formula  symmetry  system  method  result  lab value
tetragonal VTa4N5  I4/m, no. 87  -  SevenNet-l3i5 (machine-learned potential)  V/N 10.5 Å^3/atom  -
hexagonal ordered W0.5Mo0.5Te2  P-6m2, no. 187  (0001) biaxial strain, ε = +1.5%  rev-vdW-DF2  V/N 26.2 Å^3/atom  -
wurtzite ZnS  P63mc  started as wurtzite  SevenNet-l3i5+D3(BJ) (machine-learned potential)  elastic stiffness c44 24.68 GPa  C44 28.6 GPa
WVN2  P3m1  +5.4% shear strain between [1-100] and [11-20]  PET-OMat-S (machine-learned potential)  total energy per atom referenced to zero strain 5.122 meV atom⁻¹; σ_shear 2.849 GPa  -
tetragonal AlNi6Ru  P4/mmm, no. 123  -  LAK  average DOS within approximately ±0.2 eV of the Fermi level 0.466 states/eV per atom; spin polarisation near the Fermi level -43.24 %; maximum site-projected spin moment 1.860 Bohr magnetons  -
Pb2MgMoO6  Fm-3m  -  revPBE+U  V/N 13.3 Å^3/atom  -
LiGaAsCl  I212121  -1% biaxial strain in the (010) plane  PBE  total energy per atom referenced to zero strain 0.787 meV atom⁻¹; mean biaxial stress (tension positive) -0.409 GPa  -
monoclinic Al4PtCo2  Cm, no. 8  keeping the Co2NiAl4 lattice  WC  average DOS within approximately ±0.2 eV of the Fermi level 0.542 states/eV per atom; spin polarisation near the Fermi level -17.73 %; maximum site-projected spin moment 0.424 Bohr magnetons  -
hexagonal Zn9Co2K  P6/mmm, no. 191  -  PBEsol  average DOS within approximately ±0.4 eV of the Fermi level 0.538 states/eV per atom  -
zincblende aluminium phosphide  -  -  GFN1-xTB (tight binding)  incompressibility 70 GPa  bulk modulus 95 GPa
monoclinic Sc3BAlN5  Cm, no. 8  -  r2SCAN  lowest zone-center optical phonon frequency (negative if imaginary) -193.2 cm-1; ε∞ (isotropic average) 7.346; static refractive index n(0) averaged over directions 2.710  -
tetragonal ordered Sn0.5Ge0.5O2  P-42_1m, no. 113  -  r2SCAN  incompressibility 226 GPa  -